Benchmark for K5NaCe2(SO4)6 (C2/m)

### Volume
| source | value | notes |
|---|---|---|
| r2SCAN+U | 14.32 Å³/atom | calculated |
| experiment | 14.30 Å³/atom | 173 K, diffraction |